rhombohedral strontium tin oxide SrSnO$_{3}$ (11$\bar{2}$0) surface (space group R$\bar{3}$c), 8.6 Å thick layer / r2SCAN / E$_{vac}$ − E$_{CBM}$: 4.4 eV
monoclinic sodium copper fluoride Na$_{2}$CuF$_{4}$ (010) surface (space group P2$_{1}$/c), 4.6 Å thick layer / r2SCAN / E$_{vac}$ − E$_{CBM}$: 3.8 eV
monoclinic rubidium telluride Rb$_{2}$Te$_{5}$ (001) surface (space group C2/m), 5.1 Å thick layer / HSE06 / E$_{vac}$ − E$_{CBM}$: 2.5 eV
GeTe (space group R-3m), sheet, 1 layer / r²SCAN+SOC / E$_{vac}$ − E$_{CBM}$: 3.8 eV [measured: GeTe (R3m): electron affinity 4.2 eV (2e+20 carriers per cm³, from Al-Al2O3-GeTe junction, tunnelling)]
CdClI (space group P21/m), sheet, 1 layer / HISS / E$_{vac}$ − E$_{CBM}$: 3.1 eV
AlNbO4 (space group I41md), (110) surface, 9.1 Å film / vdW-DF2 / E$_{vac}$ − E$_{CBM}$: 5.5 eV
MgCuP (space group F-43m), (110) surface, 6.1 Å film / optB88-vdW / E$_{vac}$ − E$_{CBM}$: 3.8 eV
orthorhombic CaH$_{2}$F$_{4}$ (010) surface (space group Fddd), 12.6 Å thick layer / r2SCAN / E$_{vac}$ − E$_{CBM}$: 1.0 eV
orthorhombic GeSe (010) surface (space group Imm2), 15.8 Å thick layer / HSE06 / E$_{vac}$ − E$_{CBM}$: 4.2 eV [measured: GeSe (Pnma): electron affinity 4.27 eV (ionisation energy less the band gap)]
LiSn3BiTe5 (space group R3m), (11-20) surface, 8.8 Å film / rev-vdW-DF2 / E$_{vac}$ − E$_{CBM}$: 4.1 eV
CsNaHgTe2 (space group I-4m2), (100) surface, 11.9 Å film / LDA / E$_{vac}$ − E$_{CBM}$: 3.9 eV
monoclinic SbSeCl (space group P2$_{1}$/m), free-standing 2D crystal, 3 layers thick / HSE12s / E$_{vac}$ − E$_{CBM}$: 5.0 eV
rhombohedral LaRbS2(11-20) (space group R-3m, #166), 8.5 Å thick film / HSE06 / E$_{vac}$ − E$_{CBM}$: 1.5 eV
tetragonal BiOCl (space group P4/nmm), sheet, 2 layers / rev-vdW-DF2 / E$_{vac}$ − E$_{CBM}$: 5.0 eV
monoclinic indium gallium sulfide InGaS$_{2}$ (100) surface (space group P2$_{1}$/m), 12.7 Å thick layer / LDA / E$_{vac}$ − E$_{CBM}$: 4.2 eV
triclinic CsVSSe$_{2}$ (010) surface (space group P$\bar{1}$), 19.7 Å thick layer / HSE06 (remark: doubtful: the cell may not be fully relaxed) / E$_{vac}$ − E$_{CBM}$: 2.7 eV
MgY2Te4 (space group C2/m), (010) surface, 4.3 Å film / SCAN+rVV10 / E$_{vac}$ − E$_{CBM}$: 3.7 eV
tetragonal magnesium silver titanium selenide MgAg$_{2}$TiSe$_{4}$ (100) surface (space group I$\bar{4}$), 11.8 Å thick layer / HISS / E$_{vac}$ − E$_{CBM}$: 4.3 eV
AgZnInTe3 (space group Cm), (010) surface, 6.7 Å film / HSE06 / E$_{vac}$ − E$_{CBM}$: 3.8 eV
In4GaAsSb4 (space group R3m), (11-20) surface, 9.0 Å film / r2SCAN / E$_{vac}$ − E$_{CBM}$: 3.9 eV
monoclinic Sn$_{3}$Se$_{3}$S (space group P2$_{1}$/m), free-standing 2D crystal, 2 layers thick / HISS / E$_{vac}$ − E$_{CBM}$: 4.5 eV
PtTeSe4 (space group P-1), sheet, 2 layers / HSEsol / E$_{vac}$ − E$_{CBM}$: 4.7 eV
lead sulfide PbS$_{2}$, (010) surface slab, ca. 10 Å thick, outermost lead exchanged for germanium / r2SCAN / E$_{vac}$ − E$_{CBM}$: 4.4 eV
cadmium tin antimonide CdSnSb$_{2}$, (110) surface slab, ca. 14 Å thick, outermost antimony exchanged for bismuth / HSE06 / E$_{vac}$ − E$_{CBM}$: 4.1 eV
trigonal lanthanum lead iodide La$_{2}$PbI$_{2}$ (space group P$\bar{3}$m1), free-standing 2D crystal, 3 layers thick / HSE06+D3(BJ) / E$_{vac}$ − E$_{CBM}$: 4.1 eV
tetragonal Rb$_{2}$MgCl$_{2}$I$_{2}$ (100) surface (space group I4/mmm), 7.6 Å thick layer / HISS+SOC / E$_{vac}$ − E$_{CBM}$: 1.8 eV
monoclinic Sn$_{4}$SSe$_{7}$ (space group Cm), free-standing 2D crystal, 2 layers thick / LDA (remark: doubtful) / E$_{vac}$ − E$_{CBM}$: 5.3 eV
orthorhombic zirconium tin sulfide ZrSnS$_{4}$ (space group Pmc2$_{1}$), free-standing 2D crystal, layer number N = 1 / LAK / E$_{vac}$ − E$_{CBM}$: 6.1 eV
cubic calcium ruthenium hydride Ca$_{2}$RuH$_{6}$ (111) surface (space group Fm$\bar{3}$m), 12.3 Å thick layer / HSE12s / E$_{vac}$ − E$_{CBM}$: 0.8 eV
monoclinic CsThS$_{2}$F (010) surface (space group P2$_{1}$/m), 4.2 Å thick layer / HSE06 / E$_{vac}$ − E$_{CBM}$: 1.8 eV
GaBNP, free-standing 2D crystal / PBEsol / E$_{vac}$ − E$_{CBM}$: 4.1 eV
RbPS3 (space group Immm), (110) surface, 16.1 Å film / LDA / E$_{vac}$ − E$_{CBM}$: 3.4 eV